First-principles data

YNbC₂ (P6₃/mmc, No. 194), no spin by r2SCAN meta-GGA -> V/N 13 Å³/atom
orthorhombic NdMnO₃ by r2SCAN meta-GGA -> V/N 12 Å³/atom [observed: volume 11.90 Å³/atom (diffraction)]
Cu3Fe2CrO6 (C2/m) by r2SCAN+U -> V/N 11 Å³/atom
NaCa₂Al₃Si₃ (P6̄2m, No. 189) by r2SCAN meta-GGA -> V/N 23 Å³/atom